DFT results

LaGaIn2O6 in R-3 was studied in DSH, where its calculated minimum vertical band gap equals 5.433 eV.

Experiment gives BeO (P63mc) a band gap of 10.4 eV. Within GW (G0W0@HSE06), beta-BeO is found to have a calculated minimum vertical band gap of 10.62 eV.

Experimentally, RbH (Fm-3m) has a band gap of 4.91 eV (powder, optical transmission). Within DFT-LDA, RbH in P63/mmc, #194 is found to have a calculated minimum vertical band gap of 2.390 eV.

Within SCAN, AuCuAl2Se4 in I-4, #82 (strained +1.12% in shear between [100] and [001]) is found to have a calculated minimum vertical band gap of 0.904 eV.

Within HISS, Pb3ZnSe4 in I-42m is found to have a calculated minimum vertical band gap of 1.223 eV and a harmonic average of the effective mass of holes over crystal directions of 0.475 m0.

MgZnAsI in R-3m was studied in HSE06+D3, where its calculated minimum vertical band gap equals 1.972 eV.

Within HSE06 hybrid DFT, CsKLi2Te2 in P-3m1, #164 is found to have a calculated minimum vertical band gap of 3.314 eV.

When unstrained YN (Fm-3m) is measured, the smallest direct gap is 1.45 eV (powder, optical absorption edge). Within r2SCAN meta-GGA, YN in P63/mmc, #194 (strained +1.5% in shear between [1-100] and [11-20]) is found to have a calculated minimum vertical band gap of 1.388 eV.

Ba2SnPbO6 in C2/m, #12 was studied in r2SCAN meta-GGA, where its calculated minimum vertical band gap equals 0.691 eV.

MgZn2Hg2Te5 in Imm2, #44 was studied in AM05+U, where its calculated minimum vertical band gap equals 0.495 eV.

As measured, unstrained GaN (wurtzite, P63mc) has a band gap of 3.4 eV (at Γ). B1 GaN (+2% uniaxial strain parallel to [001]) was studied in GLLB-SC, where its calculated minimum vertical band gap equals 3.041 eV.

Within evGW0@PBEsol, SrCaZrPbO6 in R3, #146 is found to have a calculated minimum vertical band gap of 3.960 eV.

In2AlGaS4 in P1, #1 (lattice fixed to that of In2AlGaSe4) was studied in HSE06 hybrid DFT, where its calculated minimum vertical band gap equals 1.998 eV.

Within RS-DDH, HgGaI4 in P-1, #2 is found to have a calculated minimum vertical band gap of 3.254 eV.

Within HSE06 hybrid DFT, Pb4CdSnS6 in P-3m1 is found to have a calculated minimum vertical band gap of 0.766 eV.

BaCaZnTe3 in Cmcm, #63 (strained +2.25% in shear between [001] and [100]) was studied in HSE06 hybrid DFT, where its calculated minimum vertical band gap equals 2.324 eV.